First-principles data

According to PET-MAD-S 1.6 (machine-learned potential), β-tin Ge (I41/amd) has a cell volume per atom of 18.7 Å³/atom. In experiments on Ge (Fd-3m), the volume is 22.63 Å³/atom (diffraction). At the DFT (PBE) level, AgAsSe2 (#166) (pressurized to 2 GPa) shows a cell volume per atom of 21.2 Å³/atom. In the lab, AgAsSe2 (R-3m) at ambient pressure shows a volume of 22.54 Å³/atom (diffraction). At the DFT (PBEsol) level, In2Al3NP4 (#8) (+2% (010) biaxial strain) shows a cell volume per atom of 20.4 Å³/atom. At the DFT (PBEsol) level, CaSnO3 (calcium tin oxide) (#160) (pressurized to 8 GPa) shows a cell volume per atom of 12.6 Å³/atom. Experiment gives CaSnO3 (Pm-3m) at ambient pressure a volume of 10.97 Å³/atom (diffraction). According to revPBE, hexagonal molybdenum monophosphide (-2% (0001) biaxial strain) has a cell volume per atom of 14.3 Å³/atom. In the lab, unstrained MoP (P-6m2) shows a volume of 14.35 Å³/atom (diffraction). At the DFT (PBE) level, AlNbO4 (I-4m2) shows a cell volume per atom of 11.8 Å³/atom. At the PET-OMAD-S (machine-learned potential) level, Hg11Ga4P4Cl16 (#12) (uniaxial [001] strain of +1%) shows a cell volume per atom of 29.5 Å³/atom. In the lab, unstrained Hg11Ga4P4Cl16 (C2/m) shows a volume of 29.07 Å³/atom (293 K, diffraction). According to DFT (PBEsol), TaOsAgZn (P4mm) (at 8 GPa) has a cell volume per atom of 14.9 Å³/atom. At the DFT (PBEsol) level, MgZn2O3 (#156) (P3m1 ordering, 33% unlike pairs) shows a cell volume per atom of 11.8 Å³/atom. At the r2SCAN meta-GGA level, RuRh2CoAl4 (#99) (-0.75% (001) biaxial strain) shows a cell volume per atom of 12.7 Å³/atom. According to PBE+U, RbScCoF6 (#74) has a cell volume per atom of 17.3 Å³/atom. At the DFT (PBEsol) level, Nb2Cd3P4 (P-43m) shows a cell volume per atom of 21.6 Å³/atom. At the DFT (PBE) level, ZrSi2O6 (#21) (+3% (001) biaxial strain) shows a cell volume per atom of 17.8 Å³/atom. According to MACE-MPA-0 (machine-learned potential), Hf3NbO8 (I-42m) (-1.5% uniaxial strain along [001]) has a cell volume per atom of 11.1 Å³/atom. According to r2SCAN meta-GGA, TiW4Ru5 (#123) has a cell volume per atom of 14.7 Å³/atom. According to DFT (PBEsol), CdMn2ZnTe4 (#8) has a cell volume per atom of 30.8 Å³/atom. At the SevenNet-0 (machine-learned potential) level, ScTaO4 (scandium orthotantalate) (#115) shows a cell volume per atom of 10.7 Å³/atom. According to PET-OMat-S (machine-learned potential), MgBi2TiO6 (#146) (+1.6% (0001) biaxial strain) has a cell volume per atom of 13.3 Å³/atom. According to DFT-LDA, CaTaCo5Ni5 (#35) has a cell volume per atom of 12.0 Å³/atom. According to PET-OMAD-S (machine-learned potential), Pb2CaMoO6 (#225) has a cell volume per atom of 14.0 Å³/atom. At the DFT (PBEsol) level, InGaSeTe (#46) (-2.4% (001) biaxial strain) shows a cell volume per atom of 25.8 Å³/atom. According to r2SCAN meta-GGA, MgHg4S5 (#82) (uniaxial [110] strain of +3%) has a cell volume per atom of 25.5 Å³/atom. At the PET-OMat-S (machine-learned potential) level, La2AuZn (P4/mmm) shows a cell volume per atom of 26.8 Å³/atom. At the DFT (PBEsol) level, Sc2O2S (scandium oxysulphide) (#139) shows a cell volume per atom of 13.8 Å³/atom. Experimentally, Sc2O2S (P63/mmc) has a volume of 13.43 Å³/atom (diffraction).